DFT results

When neutral V_Te (next to 3 Sb) in BiSbTe3 (#160) (supercell of 35 atoms) is calculated with HSEsol, the theoretical max. energy gap near EF is 0.474 eV and the theoretical energy gap between occupied and unoccupied states is 0.474 eV.
When AsMg6Sn (#38) is calculated with DFT (LDA), the DOS within ~0.4 eV of EF is 0.358 states/eV per atom.
We ran DFT-HSE06 on a sheet of tetradymite-type Sb2SeTe2 (R-3m) (2 layers) and found that its theoretical minimum direct energy gap is 0.675 eV. In experiments on bulk Sb2SeTe2 (R-3m), the band gap is 0.34 eV (296 K, optical transmission).
We ran DFT-r2SCAN on a (0001) thin film of Li (about 10 Å thick, with gold in place of the outermost lithium) and found that its DOS within ~0.2 eV of EF is 0.310 states/eV per atom.
We ran DFT-PBE on Al2MgO4 spinel (#227) and found that its orientationally averaged electronic relative permittivity εr,∞ is 3.069, its static refractive index n(0) averaged over directions is 1.752 and its signed birefringence (nε − nω) is 0.000. As measured, Al2MgO4 (Fd-3m) has an electronic permittivity of 2.77 (300 K, infrared reflectance) and a refractive index of 1.715 (spinel, single crystal, at 589 nm, pale pink gem).
When a neutral Al-on-Cu antisite (site 1 of 2) in Cu3Al5 (Pmm2) (32-atom cell) is calculated with DFT-PBE, the mean radial shift ⟨Δr⟩ of the defect's first neighbours (negative if inward) is 0.033 Å and the largest displacement of a host atom is 0.163 Å.
When a neutral S-on-W antisite in a sheet of WS2 (36-atom cell) is calculated with DFT (LDA), the theoretical max. energy gap near EF is 0.588 eV and the theoretical energy gap between occupied and unoccupied states is 0.497 eV.
We ran DFT-PBEsol on S3SeZn4 (#8) and found that its V/N is 20.0 Å³/atom.
When a sheet of CaH2O2 (P-3m1) (4 layers) is calculated with vdW-DF-cx, the electron affinity is 0.75 eV.
When LaCe2Ir9 (R3m) is calculated with DFT-r2SCAN, the heat of formation is -0.64 eV atom⁻¹.
We ran WC on a (110) thin film of W (about 11 Å thick, with silver in place of the outermost tungsten) and found that its DOS within ~0.2 eV of EF is 0.668 states/eV per atom.
We ran PET-OMAD-S+D3(BJ) (machine-learned potential) on Mg2SnSiN4 (Pm) and found that its mixing enthalpy with respect to P3m1 MgSiN2 and P3m1 MgSnN2 is -5.450 meV atom⁻¹.
We ran DFT-r2SCAN on HfO4Ti (#119) and found that its a is 3.887 Å, its unit-cell parameter c is 10.04 Å, its ρ is 6.354 g/cm^3, its average nearest-neighbor distance is 1.983 Å and its minimum interatomic distance is 1.975 Å. Experimentally, HfO4Ti (Pbcn) has a density of 7.21 g/cm³.
When CoCuNi2(110) (#25) (6.0 Å thick layer) is calculated with DFT-PBEsol, the work function is 5.12 eV.
When a neutral Ti vacancy in Pb3ZrTi2O9 (Cmm2) (30-atom cell, from the pure elements) is calculated with DFT-PBE (remark: doubtful), the formation enthalpy is 12.05 eV.
We ran PET-MAD-S 1.6 (machine-learned potential) on Hf4N5Zr (#71) and found that its heat of formation is -1.93 eV atom⁻¹.
We ran r²SCAN+rVV10 on Li2MnN2 (P-3m1) and found that its largest atomic spin magnetic moment is 2.670 μ_B.
When Cd3HgZn4Se8 (R3m) is calculated with r²SCAN+rVV10, the hole eff. mass (directional harmonic avg.) is 0.205 mₑ.
When rocksalt PSn(001) (#225) (11.2 Å thick layer) is calculated with revPBE (remark: doubtful: it includes the strain energy of another functional's geometry), the γ_surf is 0.33 J m-2.
We ran PET-OMat-S (machine-learned potential) on CoCrFeSi(110) (#216) (6.0 Å thick layer) and found that its γ_surf is 2.09 J m-2.
We ran DFT-r2SCAN on the (110) surface of LiGaS2 (Pna21) (10.1 Å film) (remark: doubtful: it includes the strain energy of another functional's geometry) and found that its γ_surf is 0.70 J m-2.
When GeSi3Sn2(100) (#44) (4.1 Å slab, dangling bonds saturated with H) is calculated with DFT-r2SCAN, the distance between the slab's top and bottom atomic planes, not counting H is 2.266 Å and the minimum interatomic distance excluding H atoms is 2.338 Å.
We ran vdW-DF on Ge3Sn(001) (#12) (14.3 Å slab, dangling bonds saturated with H) and found that its theoretical energy band gap is 0.23 eV.
When Ge3Ni2 (#164) is calculated with DFT-PBE (remark: without LO-TO splitting), the highest phonon wavenumber at q = 0 (without LO–TO splitting) is 190 cm-1.
When BaS(11-20) (#194) (6.6 Å thick layer) is calculated with DFT-PBEsol, the γ_surf is 0.70 J m-2.
When NbVSn2O8 (Immm) is calculated with DFT-r2SCAN (remark: doubtful: the cell and its end members may not have kept one structure), the mixing enthalpy with respect to Immm VSn3O8 and Immm Nb3VO8 is -40.59 meV atom⁻¹.
When AlCdSi2Sr (#156) is calculated with DFT-PBE, the elastic stiffness constant C33 is 81.14 GPa and the elastic stiffness constant C44 is 24.57 GPa.
We ran DFT-PBE on P_Se in AsNiSe (#198) (substituted fraction x = 1/8) and found that its DOS within ~0.4 eV of EF is 0.487 states/eV per atom.
We ran DFT-r2SCAN on face-centered cubic Sn(110) (6.8 Å thick layer) and found that its work function is 4.15 eV. Experiment gives Sn (phase not stated) a work function of 4.42 eV (relatively uncertain value, contact potential difference).
We ran PET-OMAD-S (machine-learned potential) on MnP-type PtSi(100) (8.5 Å thick layer) and found that its γ_surf is 1.65 J m-2.
We ran DFT-PBE on the (0001) surface of Fe2PtNi9 (P-3m1) (6.2 Å film) and found that its work function is 5.05 eV.
When 3C-GaP(110) (3.8 Å thick layer) is calculated with DFT-PBE, the ionization potential (IP) is 5.65 eV. As measured, the (110) surface of GaP (F-43m) has an ionisation energy of 5.98 eV (single crystal, (110) face, 1x1 surface).